DFT results

crystal & symmetry & system & theory & remark & result & experiment \\
\hline
SnReS3Se & P3m1 & -1.5% biaxial strain in the (0001) plane & PBE+D3(BJ) & - & lattice parameter along the a axis 3.394 Å; length of lattice vector c 23.85 Å; density 6.702 g cm⁻³; mean NN distance 2.506 Å; d$_{min}$(S–first shell) 2.402 Å; distance from sulfur to the furthest atom in its first coordination sphere 2.571 Å & - \\
YRe$_2$SiC & Cmcm & under +2.4% shear between [010] and [001] & DFT (PBE) & - & density of states within about 0.2 eV of the Fermi energy 0.416 states/eV per atom & - \\
SrGa$_2$ZrO$_6$ & R32 & - & DFT (PBE) & doubtful: it includes the strain energy of another functional's geometry & ΔH$_f$ -2.49 eV/atom & - \\
3C-SiC & - & uniaxially strained by -2.4% along [001] & DFT-LDA & without LO-TO splitting & top zone-centre optical mode 810 cm^-1 & unstrained SiC (3C (zinc blende), F-43m): highest zone-centre phonon 797.5 cm⁻¹ (292 K, FTIR reflectance) \\
InB$_4$P$_5$ & Cm & - & DFT (PBE) & - & V/N 13.9 Å³ per atom & - \\
Mg$_2$AlTaO$_6$ & Fm$\bar{3}$m & - & MACE-MPA-0 (machine-learned potential) & - & V/N 11.1 Å³ per atom & - \\
ZrAlB4 & Pmmm & +1% biaxial strain in the (001) plane & DFT (PBE) & without LO-TO splitting & top zone-centre optical mode 932 cm^-1 & - \\
rock-salt ScS & - & - & DFT (PBEsol) & - & ΔH$_f$ -1.99 eV/atom & formation enthalpy -413 kJ/mol (powder, 298 K, mass-loss Knudsen effusion) \\
Si2CGe & P3m1 & -0.75% uniaxial strain along [0001] & r2SCAN meta-GGA & - & V/N 15.2 Å³ per atom & - \\
ordered Ga$_{0.8}$Al$_{0.2}$N & I$\bar{4}$m2 & (100) in-plane biaxial strain of +1.5%, no out-of-plane cell relaxation & SevenNet-l3i5 (machine-learned potential) & - & strain-induced change in total energy 6.812 meV per atom; average in-plane normal stress (+ tensile, − compressive) 6.161 GPa & - \\
ordered AlP$_{0.5}$As$_{0.5}$ & Cm & - & AM05 & - & calculated lowest direct band-gap energy E$_{dir}$ 1.726 eV & - \\
Na$_2$Ge$_2$Se$_5$ & Cmcm & - & r2SCAN meta-GGA & - & calculated lowest direct band-gap energy E$_{dir}$ 1.982 eV & - \\
cubic CaTiO$_3$ & - & - & DFT (PBEsol) & - & softest optical mode frequency at q = 0 (negative if unstable) -134.4 cm^-1 & - \\
Sr2AgAuSb2 & P-6m2 & - & DFT (PBE) & - & ΔH$_f$ -0.83 eV/atom & - \\
ordered AlAs$_{0.75}$Sb$_{0.25}$ & Pmm2 & -0.8% isotropic strain within the (100) plane & PBEsol0 & - & calculated lowest direct band-gap energy E$_{dir}$ 2.310 eV & - \\
Ga$_6$Al$_2$P$_7$As & P3m1 & - & r2SCAN meta-GGA & - & ΔH$_f$ -0.55 eV/atom & - \\